DFT results

Task: estimate the HSE result for magnesium scandium hafnium nitride (MgSc$_{2}$HfN$_{4}$) (space group P2/m).
Answer: calculated band gap 0.74 eV

Task: estimate the DD-r2SCANH result for rhombohedral aluminum carbide (-3% uniaxial strain along [1-100]).
Answer: calculated band gap 2.02 eV
Measurements on unstrained Al4C3 (R-3m) find a band gap of 3.0 eV (approximate value).

Task: estimate the vdW-DF2 result for tantalum silicide (TaSi) (space group Pnma) (+1% uniaxial strain along [001]).
Answer: calculated band gap 0.00 eV

Q: What does EV93 give for SrAl2B2O7 (space group R32)?
A: The calculated band gap is 5.23 eV.

Task: estimate the HSE result for calcium magnesium telluride (CaMg$_{2}$Te$_{3}$) (space group Cmcm).
Answer: calculated band gap 2.17 eV

Q: What does DFT-LDA give for Cd3Au3Ag2 (space group C2/m)?
A: The calculated band gap is 0.00 eV.

Task: estimate the TASK result for h-BN (space group P63/mmc) (+2.4% biaxial strain in the (0001) plane).
Answer: calculated band gap 5.70 eV
As measured, unstrained BN (h-BN, P63/mmc) has a band gap of 5.97 eV (approximate).

Q: What does HSEsol+SOC give for the Li-Ag-Cu compound LiAgCu (space group P3m1) (on the lattice of PdAgCu)?
A: The calculated band gap is 0.00 eV.

Task: estimate the r2SCAN+SOC result for Sc2HfIr3 (space group P2/m).
Answer: calculated band gap 0.00 eV

Task: estimate the LDA (VWN) result for tin scandium telluride (SnSc$_{4}$Te$_{7}$) (space group P-3m1).
Answer: calculated band gap 0.16 eV

Q: What does HISS give for the Zr-Ta-Pd-Zn compound ZrTa$_{2}$Pd$_{3}$Zn$_{6}$ (space group Imm2)?
A: The calculated band gap is 0.00 eV.

Q: What does HSE06+D3(BJ) give for Hf$_{2}$S$_{4}$Br$_{3}$Cl (space group P1)?
A: The calculated band gap is 2.52 eV.

Task: estimate the DFT-LDA result for Ni3Ga2Al (space group P-3m1).
Answer: calculated band gap 0.00 eV

Q: What does HSE give for ZnIn$_{2}$S$_{2}$Te$_{2}$ (space group P1)?
A: The calculated band gap is 1.77 eV.

Task: estimate the HSE06+D3(BJ) result for ZrSnS$_{2}$Se$_{2}$ (space group Pm) (at 6 GPa).
Answer: calculated band gap 0.00 eV

Q: What does HISS give for Rb$_{4}$SnGe$_{3}$Sb$_{2}$Bi$_{2}$ (space group Cm)?
A: The calculated band gap is 0.44 eV.

Task: estimate the HSE12s result for the La-Ag-Mg-In compound LaAgMgIn$_{4}$ (space group P4/mmm).
Answer: calculated band gap 0.00 eV

Task: estimate the r²SCAN result for Ba2CrO4 (space group I4/mmm).
Answer: calculated band gap 0.00 eV

Task: estimate the DD-PBE0 result for ordered Si$_{0.5}$Ge$_{0.5}$O$_{2}$ (space group P2/c).
Answer: calculated band gap 6.48 eV

Task: estimate the HISS result for In$_{3}$BAl$_{2}$Sb$_{6}$ (space group Pmm2).
Answer: calculated band gap 0.71 eV

Task: estimate the HSE result for molybdenum nickel silicide (MoNiSi$_{2}$) (space group P4/nmm).
Answer: calculated band gap 0.00 eV

Q: What does HSE give for BeMgGeTe$_{4}$ (space group I-4)?
A: The calculated band gap is 1.26 eV.

Task: estimate the revPBE0 result for Ag2Ga2S3Te (space group C2) (-0.75% biaxial strain in the (010) plane).
Answer: calculated band gap 2.62 eV

Task: estimate the PBEsol+SOC result for Y$_{2}$Cu$_{2}$GeSn (space group P-6m2).
Answer: calculated band gap 0.00 eV

Q: What does DFT-LDA give for L-Mg$_{2}$NF (+2% biaxial strain in the (110) plane)?
A: The calculated band gap is 2.05 eV.

Q: What does WC give for silver chloride (space group P6$_{3}$mc)?
A: The calculated band gap is 1.05 eV.
Measurements on AgCl (Fm-3m) find a band gap of 3.0 eV.

Q: What does HSE give for the Zr-Bi compound Zr$_{2}$Bi (space group I4/mmm) (on the lattice of Ti2Bi)?
A: The calculated band gap is 0.00 eV.

Task: estimate the GGA-PBEsol result for zinc oxide (space group F-43m).
Answer: calculated band gap 0.60 eV
Measurements on it find a band gap of 3.27 eV (zinc blende).

Q: What does PBEsol+D3(BJ) give for BGa$_{4}$P$_{4}$Sb (space group R3m)?
A: The calculated band gap is 0.00 eV.

Task: estimate the r²SCAN result for ordered BaS$_{0.75}$Te$_{0.25}$ (space group Pmmm).
Answer: calculated band gap 2.17 eV

Task: estimate the SG4 result for the W-Ti compound W$_{5}$Ti$_{3}$ (space group Pm).
Answer: calculated band gap 0.00 eV

Task: estimate the HSE result for silver copper indium selenide (AgCuIn$_{2}$Se$_{4}$) (space group I-4).
Answer: calculated band gap 0.85 eV
Experimentally, AgCuIn2Se4 (alloy, I-42d) has a band gap of 1.14 eV (film, optical absorption).